Calculated properties

mBEEF run on WAs (tungsten arsenide) in P6₃/mmc finished: V/N = 15.2 Å^3/atom
r²SCAN run on intermetallic CoNi₁₂Li₃ in P4/mmm finished: V/N = 10.5 Å^3/atom
HSE06+D3 run on C₂H₆N₁₀O₂ in P1̄, at 4.5 GPa finished: V/N = 7.7 Å^3/atom [experimental value: C2H6N10O2 (P-1) at ambient pressure: volume 8.73 Å³/atom (153 K, diffraction)]
GGA-PBEsol run on Sc₅BiSe₄ (scandium bismuth selenide) in Immm, +1% biaxial strain in the (001) plane finished: V/N = 21.2 Å^3/atom
GGA-PBEsol run on intermetallic VPt₃ in P6₃/mmc finished: V/N = 14.4 Å^3/atom [experimental value: VPt3 (Pm-3m): volume 14.49 Å³/atom (diffraction)]
GGA-PBEsol run on intermetallic CdTaNi₂ in P4/mmm finished: V/N = 14.6 Å^3/atom
PET-MAD-S 1.6 (machine-learned potential) run on Na2CdGeS4 in I-42m finished: V/N = 25.0 Å^3/atom
r²SCAN run on YScO₄ (yttrium scandium oxide) in Cm, -1% biaxial strain in the (001) plane finished: V/N = 11.7 Å^3/atom